crystal; space group; case; functional; remark; result; expt.
Ni4TiMg3; P4/mmm, #123; (110) surface, film 4.2 angstroms in thickness; DFT-HSE06; -; calculated band gap 0.00 eV; -
YHSe2; P21/m, #11; nanosheet, 1-layer-thick film; DFT (LDA); -; calculated band gap 1.67 eV; -
TlKTe2; I4/mcm, #140; substitutional Sb on the Te site (SbTe), 1/16 substitution; optB86b-vdW; -; "net spin moment of the cell 1 μB; largest spin moment on one atom 0.258 μB"; -
Co2FeAl; Fm-3m; -; DFT-HSE06; -; "density of states within about 0.4 eV of the Fermi level 0.397 states/eV per atom; spin polarisation near the Fermi level -31.69 %; largest spin moment on one atom 3.067 μB"; CoFe0.5Al0.5 (Pm-3m): ordered moment = 2.68 μB (film, 10 nm, for Fe, 300 K, XMCD sum rules)
HgCoC4N4Se4; I-4; B substituting for C, 25% B; DFT-HSE06; doubtful: it relaxed to a cell whose proportions differ from the given one's by over 8%; "calculated widest gap near the Fermi level 1.859 eV; calculated gap between filled and empty levels 1.102 eV; net spin moment of the cell 4 μB; largest spin moment on one atom 2.668 μB"; -
Al2AuTi3; P4/mmm, #123; (110) surface, film 4.0 angstroms in thickness; vdW-DF3-opt1; -; density of states within about 0.2 eV of the Fermi level 1.869 states/eV per atom; -
Ni15PtCo4; P4/mmm, #123; substitutional Pd on the Co site (PdCo) (site 2 of 2), with 25% palladium; DFT-r2SCAN; -; "density of states within about 0.4 eV of the Fermi level 1.087 states/eV per atom; spin polarisation near the Fermi level -72.47 %; net spin moment of the cell 17.7 μB; largest spin moment on one atom 2.084 μB"; -
AuAl; Pnma; Fe substituting for Au, 12.5% Fe; AM05; doubtful; net spin moment of the cell 1.309 μB; -